trigonal In₂PSb (P3m1) | rSCAN | DOS within ~0.2 eV of E_F: 0.029 states/eV per atom
Heusler LuNi₂Sn | AM05 | DOS within ~0.2 eV of E_F: 0.655 states/eV per atom | mean Fermi speed: 3.811 10⁵ m/s
tetragonal ZrPd₂ (I4/mmm) | rSCAN | DOS within ~0.2 eV of E_F: 0.571 states/eV per atom | mean Fermi speed: 4.224 10⁵ m/s
A15 Nb₃Ir | PBE | DOS within ~0.2 eV of E_F: 0.660 states/eV per atom
trigonal Nb₂CN (P3m1) | optB88-vdW | DOS within ~0.2 eV of E_F: 0.724 states/eV per atom | mean Fermi speed: 3.433 10⁵ m/s
Pt2Si (I4/mmm), -3% biaxial strain in the (001) plane | PW91 | DOS within ~0.2 eV of E_F: 0.242 states/eV per atom | mean Fermi speed: 11.70 10⁵ m/s
hexagonal Os (osmium) (P6₃/mmc) | optB86b-vdW | DOS within ~0.2 eV of E_F: 0.612 states/eV per atom | mean Fermi speed: 7.804 10⁵ m/s | polarization-averaged intraband plasma energy: 8.454 eV | ω_p (basal plane): 7.954 eV | c-axis unscreened plasma energy: 9.375 eV | orientation-averaged ρλ product: 5.519 10⁻¹⁶ Ω m²
L12 scandium trialuminide (Pm3̄m), biaxially strained by -1.5% in the (110) plane | LDA | DOS within ~0.2 eV of E_F: 0.307 states/eV per atom | mean Fermi speed: 7.437 10⁵ m/s | strain-induced change in total energy: 5.225 meV/atom | average in-plane stress (tensile positive): -3.525 GPa
body-centered cubic elemental tin | revPBE | DOS within ~0.2 eV of E_F: 0.571 states/eV per atom | mean Fermi speed: 15.00 10⁵ m/s
cubic LiAg₂Al (Fm3̄m) | PBEsol | DOS within ~0.2 eV of E_F: 0.268 states/eV per atom | mean Fermi speed: 12.23 10⁵ m/s | isotropic shear modulus μ (Hill approximation): 37.73 GPa | polycrystalline Young's modulus (Hill): 98.89 GPa | elastic tensor component C11: 109.8 GPa | elastic tensor component C12: 75.63 GPa
rock-salt scandium monoselenide (Fm3̄m) | PBE | DOS within ~0.2 eV of E_F: 0.640 states/eV per atom | mean Fermi speed: 6.271 10⁵ m/s | polarization-averaged intraband plasma energy: 5.839 eV | orientation-averaged ρλ product: 9.554 10⁻¹⁶ Ω m²
trigonal CaZn₂Sb₂ (P3̄m1) | PBEsol | DOS within ~0.2 eV of E_F: 0.049 states/eV per atom | elastic tensor component C11: 92.84 GPa | elastic tensor component C12: 36.88 GPa | elastic tensor component C13: 29.04 GPa | elastic tensor component C33: 77.38 GPa | elastic tensor component C44: -1.79 GPa
trigonal HfTaC (P3m1), keeping the HfMoC lattice | PBEsol | DOS within ~0.2 eV of E_F: 0.838 states/eV per atom | mean Fermi speed: 3.317 10⁵ m/s | polarization-averaged intraband plasma energy: 4.785 eV | ω_p (basal plane): 4.894 eV | c-axis unscreened plasma energy: 4.560 eV | orientation-averaged ρλ product: 8.313 10⁻¹⁶ Ω m²
orthorhombic TaAl₃ (tantalum trialuminide) (Cmmm), keeping the TaW₃ lattice | PBE | DOS within ~0.2 eV of E_F: 0.488 states/eV per atom | mean Fermi speed: 6.351 10⁵ m/s
rock-salt HfN (Fm-3m) | PBEsol | DOS within ~0.2 eV of E_F: 0.303 states/eV per atom | mean Fermi speed: 10.95 10⁵ m/s | polarization-averaged intraband plasma energy: 9.319 eV | orientation-averaged ρλ product: 6.507 10⁻¹⁶ Ω m² [experiment: HfN (Fm-3m): plasma energy = 8.01 eV (film, 295 K, Drude-Lorentz fit to published optical spectra)]
tetragonal TaNbC₂ (P4/mmm) | PBEsol | DOS within ~0.2 eV of E_F: 0.335 states/eV per atom | mean Fermi speed: 8.669 10⁵ m/s | isotropic shear modulus μ (Hill approximation): 242.8 GPa | polycrystalline Young's modulus (Hill): 586.2 GPa | elastic tensor component C11: 637.9 GPa | elastic tensor component C12: 249.0 GPa
γ-titanium monoaluminide, -1% uniaxial deformation along [110] | r2SCAN | DOS within ~0.2 eV of E_F: 0.778 states/eV per atom | mean Fermi speed: 4.167 10⁵ m/s | polarization-averaged intraband plasma energy: 5.034 eV | orientation-averaged ρλ product: 9.035 10⁻¹⁶ Ω m² | strain-induced change in total energy: 0.659 meV/atom | uniaxial normal stress (compression negative): -1.308 GPa
cubic NbTaMo₂ (Fm3̄m), keeping the NbWMo₂ lattice | PBEsol | DOS within ~0.2 eV of E_F: 0.565 states/eV per atom | mean Fermi speed: 8.316 10⁵ m/s
tetragonal ZrGeSb (P4/nmm), keeping the TiGeSb lattice | PBEsol | DOS within ~0.2 eV of E_F: 0.290 states/eV per atom | polarization-averaged intraband plasma energy: 4.689 eV | ω_p (basal plane): 5.462 eV | c-axis unscreened plasma energy: 2.507 eV | orientation-averaged ρλ product: 17.07 10⁻¹⁶ Ω m² | basal-plane ρλ: 12.59 10⁻¹⁶ Ω m²
tetragonal TaIrRh₂ (P4/mmm) | PBE | DOS within ~0.2 eV of E_F: 0.475 states/eV per atom | mean Fermi speed: 5.472 10⁵ m/s
hexagonal NbVN₂ (P6̄m2) | r2SCAN | DOS within ~0.2 eV of E_F: 0.254 states/eV per atom | mean Fermi speed: 3.314 10⁵ m/s | polarization-averaged intraband plasma energy: 2.881 eV | ω_p (basal plane): 2.786 eV | c-axis unscreened plasma energy: 3.064 eV | orientation-averaged ρλ product: 21.83 10⁻¹⁶ Ω m²
cubic Re₃Os (Pm3̄n) | PBEsol | DOS within ~0.2 eV of E_F: 0.796 states/eV per atom
tetragonal NaAlSi (P4/nmm) | PBE+D3(BJ) | DOS within ~0.2 eV of E_F: 0.139 states/eV per atom
rutile ruthenia, under biaxial strain of +3% in the (001) plane, other dimensions fixed | LDA | DOS within ~0.2 eV of E_F: 0.661 states/eV per atom | strain-induced change in total energy: 31.60 meV/atom | average in-plane stress (tensile positive): 16.26 GPa
orthorhombic TaVN₂ (Pmm2), keeping the TaNbN₂ lattice | LDA | DOS within ~0.2 eV of E_F: 0.105 states/eV per atom
tetragonal NaSn (P4/mmm) | r2SCAN (remark: doubtful: the k-mesh, or the interpolation on it, may be too coarse) | DOS within ~0.2 eV of E_F: 0.422 states/eV per atom
Mg2Zn (Fm-3m) | PW91 | DOS within ~0.2 eV of E_F: 0.479 states/eV per atom | mean Fermi speed: 9.186 10⁵ m/s
Ag (Fm-3m), at 1.5 GPa | PBEsol (remark: doubtful) | DOS within ~0.2 eV of E_F: 0.262 states/eV per atom
hexagonal KAu₂ (P6/mmm) | PBE+D3 | DOS within ~0.2 eV of E_F: 0.205 states/eV per atom | mean Fermi speed: 10.01 10⁵ m/s
tetragonal Hf₄CN₂ (I4/mmm) | PBEsol | DOS within ~0.2 eV of E_F: 0.467 states/eV per atom | isotropic shear modulus μ (Hill approximation): 124.4 GPa | polycrystalline Young's modulus (Hill): 315.7 GPa | elastic tensor component C11: 427.8 GPa | elastic tensor component C12: 159.7 GPa | elastic tensor component C13: 121.6 GPa
NiAs-type nickel monotelluride (P6₃/mmc) | RPBE | DOS within ~0.2 eV of E_F: 0.669 states/eV per atom
tetragonal TiCd (P4/nmm) | PBE | DOS within ~0.2 eV of E_F: 0.611 states/eV per atom